Calculations on VMnIrNi in No. 47 (uniaxial strain ∥ [100]: -2%) with PBEsol+SOC (remark: doubtful) yield a near-Fermi-level density of states (DOS, window half-width ≈ 0.2 eV) of 0.930 states/eV per atom, a maximum local spin moment of 2.413 μB and a largest orbital moment magnitude on any atom of 0.034 μB. With BEEF-vdW, we obtain for Ag2GeSeTe2 in No. 36 (remark: doubtful: it includes the strain energy of another functional's geometry) an E_f of -0.08 eV atom⁻¹. Calculations on Ba4AsBr4Cl in No. 71 with HSE06 yield a maximum zone-centre phonon frequency ω_max of the modelled cell of 152.1 1/cm and a mixing energy relative to Ba4AsBr5 and Ba4AsCl5 in the Immm structure of 7.259 meV atom⁻¹. With PBEsol, we obtain for MgSeO4 in No. 82 (ε_biax = -1.5% in the (001) plane) an ε_s of 3.8. With MACE-MPA-0 (machine-learned potential), we obtain for Sr4PbTe5 in No. 87 an arithmetic mean of the Voigt and Reuss shear moduli of 21.85 GPa, a polycrystalline Young's modulus (Hill) of 54.45 GPa, a C11 of 76.59 GPa, a C12 of 18.94 GPa, a C13 of 12.04 GPa and a C33 of 82.47 GPa. Experiment gives Cd0.8Zn0.2Te (alloy, F-43m) an optical gap of 1.57 eV (300 K, transmission cut-on energy, optical transmission). Calculations on Cd4ZnTe5 in I-4m2 with revTPSS yield a computed E_g (direct) of 0.957 eV. Experimentally, InAs (P63mc) has a highest zone-centre phonon of 217.2 cm⁻¹ (nanostructure, 78 K, Raman scattering). Calculations on wurtzite InAs in No. 186 (uniaxial strain ∥ [0001]: -0.8%) with PET-MAD-S 1.6+D3(BJ) (machine-learned potential) (remark: without LO-TO splitting) yield a highest Γ-point phonon frequency of 214 1/cm. With PET-OMAD-S (machine-learned potential), we obtain for half-Heusler NbIrGe a lowest q = 0 optical phonon frequency ν_opt (minus sign if imaginary) of 191.3 1/cm, a Tr(κ_L)/3 at 300 K of 24.85 W/m-K and a lattice thermal conductivity (κ_xx + κ_yy + κ_zz)/3 at 300 K with one isotope per element of 25.68 W/m-K. In experiments on unstrained TeO3 (VF3-type rhombohedral (phase I, beta-TeO3), R-3c), the band gap is 3.25 eV (powder). Calculations on beta-TeO3 (under biaxial strain of -3% in the (0001) plane, other dimensions fixed) with SOGGA11-X yield a computed electronic band gap of 5.62 eV. With r2SCAN, we obtain for Ag2CdTiS2Te2 in No. 42 a lowest q = 0 optical phonon frequency ν_opt (minus sign if imaginary) of 33.40 1/cm. With HSE06, we obtain for Ga4AlAs2Bi3 in No. 44 (at the lattice parameters of Ga4AlAs2Sb3) a computed electronic band gap of 0.00 eV. Calculations on Rb2LiSb in Cmcm with SevenNet-0+D3(BJ) (machine-learned potential) yield a maximum zone-centre phonon frequency ω_max of the modelled cell of 334.2 1/cm. Calculations on LaNiGa5 in P4/mmm with HSE06 yield an atomic volume of 18.8 Å3/atom. With r2SCAN, we obtain for InGaS3 in No. 194 an atomic volume of 21.2 Å3/atom. With HSE06, we obtain for Mo2Ge3 in No. 139 an E_f of 0.02 eV atom⁻¹. Experiment gives LuSe (Fm-3m) a volume of 21.67 Å³/atom (diffraction). Calculations on rock-salt LuSe in Fm-3m with WC yield an atomic volume of 21.5 Å3/atom.